First-principles data

cubic AuIn (Pm-3m, #221) was studied in PBE+D3, where its density of states within about 0.2 eV of the Fermi level equals 0.436 states/eV per atom and its energy relative to the P4/mmm structure equals -4.95 meV/atom.
trigonal Cu2GaAlO4 (P-3m1, #164) (+3.6% (10-10) biaxial strain) was studied in GW (G0W0@PBE), where its calculated band gap equals 2.08 eV. In the lab, unstrained CuAl0.5Ga0.5O2 (alloy, R-3m) shows a band gap of 2.84 eV (optical absorption).